DFT results

Ni$_{6}$PdCo (P4/mmm, no. 123) by PET-OMat-S (machine-learned potential) (remark: without LO-TO splitting) => highest-frequency Γ mode without LO–TO splitting 275 cm⁻¹
MoS$_{2}$, two-dimensional (2D) nanosheet, uniaxial ε = -0.5% along the shortest lattice translation by DFT-LDA (remark: without LO-TO splitting) => highest-frequency Γ mode without LO–TO splitting 479 cm⁻¹
zinc-blende InAs, -2.4% (001) biaxial strain by r2SCAN+D3(BJ) (remark: without LO-TO splitting) => highest-frequency Γ mode without LO–TO splitting 224 cm⁻¹; vs expt.: unstrained InAs (zinc blende, F-43m): highest zone-centre phonon 217.3 cm⁻¹ (300 K, Raman)
β-Ge$_{3}$N$_{4}$ (P6$_{3}$/m, no. 176), +3% (0001) biaxial strain by r²SCAN (remark: without LO-TO splitting) => highest-frequency Γ mode without LO–TO splitting 861 cm⁻¹; vs expt.: unstrained Ge3N4 (Fd-3m): highest zone-centre phonon 854 cm⁻¹ (polycrystal, Raman)
HfSc$_{2}$BaO$_{6}$ (R32, no. 155) by MACE-MPA-0 (machine-learned potential) (remark: without LO-TO splitting) => highest-frequency Γ mode without LO–TO splitting 709 cm⁻¹
PtNa$_{2}$ (P6$_{3}$/mmc, no. 194), +1% (10$\bar{1}$0) biaxial strain by MACE-MPA-0 (machine-learned potential) (remark: without LO-TO splitting) => highest-frequency Γ mode without LO–TO splitting 214 cm⁻¹
PbGe$_{3}$Si$_{2}$N$_{8}$ (Pm, no. 6) by MACE-MPA-0 (machine-learned potential) (remark: without LO-TO splitting) => highest-frequency Γ mode without LO–TO splitting 828 cm⁻¹
AlGa$_{2}$Sb$_{3}$ (Imm2, no. 44), pressurized to 1.5 GPa by PET-MAD-S 1.6+D3(BJ) (machine-learned potential) (remark: without LO-TO splitting) => highest-frequency Γ mode without LO–TO splitting 332 cm⁻¹
rock-salt InN (Fm-3m) by MACE-MPA-0 (machine-learned potential) (remark: without LO-TO splitting) => highest-frequency Γ mode without LO–TO splitting 212 cm⁻¹; vs expt.: InN (F-43m): highest zone-centre phonon 457 cm⁻¹ (film, Raman scattering)
Ga$_{2}$AsBi (P$\bar{4}$m2, no. 115), -2.25% biaxial strain in (110), no Poisson relaxation by GGA-PBE (remark: without LO-TO splitting) => highest-frequency Γ mode without LO–TO splitting 226 cm⁻¹
rock-salt LaP (Fm$\bar{3}$m, no. 225) by revPBE (remark: without LO-TO splitting) => highest-frequency Γ mode without LO–TO splitting 162 cm⁻¹
SiGe (Pmma, no. 51) by SCAN (remark: without LO-TO splitting) => highest-frequency Γ mode without LO–TO splitting 493 cm⁻¹; vs expt.: Si0.5Ge0.5 (diamond-type random alloy, Fd-3m): highest zone-centre phonon 490 cm⁻¹ (film, 300 K, Raman scattering)